DFT results

Within TPSS, LiP$_3$O$_8$ (space group C2/m, No. 12) is found to have a m$_h$* (harmonic average over directions) of 1.950 m_e. Within r2SCAN+D3(BJ), C$_5$H$_3$Cl$_2$HgI$_2$Bi (space group C2/c, No. 15) is found to have a m$_h$* (harmonic average over directions) of 2.996 m_e. WZ InP (+1.5% shear deformation between [0001] and [1$\bar{1}$00]) was studied in r²SCAN, where its m$_h$* (harmonic average over directions) equals 0.204 m_e, its energy relative to the unstrained structure equals 0.513 meV atom⁻¹ and its shear component of the stress tensor equals 0.426 GPa. Measurements on InP (P63mc) find a hole mass of 0.81 m_e (nanostructure, along c, magneto-photoluminescence up to 29 T). Within GGA-PBEsol, TlAu$_2$BiCl$_6$ (space group R$\bar{3}$, No. 148) (remark: doubtful: it relaxed to a cell whose proportions differ from the given one's by over 8%) is found to have a m$_h$* (harmonic average over directions) of 1.535 m_e. CS$_2$ (space group Pbcn, No. 60) was studied in GLLB-SC, where its m$_h$* (harmonic average over directions) equals 1.611 m_e. Within rev-vdW-DF2, GaBN$_2$ (space group P$\bar{6}$m2, No. 187) (P = 4 GPa) (remark: doubtful) is found to have a m$_h$* (harmonic average over directions) of 0.519 m_e. Within r²SCAN, brownmillerite Sr2In2O5 (space group Ima2) (-1.6% biaxial strain in the (100) plane) (remark: doubtful) is found to have a m$_h$* (harmonic average over directions) of 0.713 m_e. Ca$_2$Zr$_2$S$_3$O$_3$ (space group Fmm2, No. 42) was studied in r²SCAN, where its m$_h$* (harmonic average over directions) equals 0.814 m_e. wurtzite ZnSe (space group P6$_3$mc, No. 186) (uniaxially strained by -1.5% along [11$\bar{2}$0]) was studied in SOGGA11, where its m$_h$* (harmonic average over directions) equals 0.340 m_e, its energy relative to the unstrained structure equals 1.373 meV atom⁻¹ and its longitudinal stress in uniaxial tension (+) or compression (−) equals -1.005 GPa. In experiments on unstrained ZnSe (zincblende, F-43m), the hole mass is 0.6 m_e (300 K). Within LDA, C$_{13}$H$_{10}$N$_4$O$_5$ (space group C2, No. 5) (P = 1 GPa) (remark: doubtful) is found to have a m$_h$* (harmonic average over directions) of 2.861 m_e. K$_3$BP$_2$ (space group C2/c, No. 15) was studied in r²SCAN, where its m$_h$* (harmonic average over directions) equals 1.200 m_e. Within GGA-PBEsol, La$_2$Te$_2$HF (space group P$\bar{6}$m2, No. 187) (remark: doubtful: two programs disagree under PBEsol) is found to have a m$_h$* (harmonic average over directions) of 0.594 m_e.